DFT results

Compound, Symmetry, System, Method, Remark, Result, measured
NaLaS2, R-3m, -, DFT (PBEsol), -, E − E(I41/amd) -3.27 meV atom⁻¹, -
TaSbI, P-6m2, -, DFT (PBE), -, mean density of states in a window of roughly ±0.4 eV centred on EF 0.747 states/eV per atom, -
ZrPd6Ge3Si3, P-6m2, -, DFT (PBEsol), -, cell volume per atom 15.5 Å3/atom, -
LaNaTa2O7, I-4m2, -, DFT (PBE), -, calculated smallest valence-to-conduction band gap at the same k-point 2.612 eV, -
Zn2NBr, -, "two-dimensional (2D) nanosheet, in-plane εxx = εyy = -1%", PBEsol+SOC, doubtful, electron affinity (EA) 3.67 eV, -
ordered In0.5Ga0.5As, P-4m2, cell parameters taken from InGaP2, HSE06+D3(BJ), -, calculated smallest valence-to-conduction band gap at the same k-point 1.211 eV, "In0.5Ga0.5As (alloy, F-43m): band gap 0.72 eV (polycrystal, 300 K, direct, n = 5e16 to 2.5e18 cm-3, photoconductivity)"
α-quartz SiO2, P3221, +2.4% biaxial strain in the (0001) plane, HSE06@PBE, -, calculated smallest valence-to-conduction band gap at the same k-point 7.857 eV, "unstrained SiO2 (P42/mnm): optical gap 8.75 eV (single crystal, 290 K, optical absorption threshold)"
Ni2AsSb, P-6m2, -, DFT (PBEsol), without LO-TO splitting, highest-frequency Γ mode without LO–TO splitting 290 cm-1, -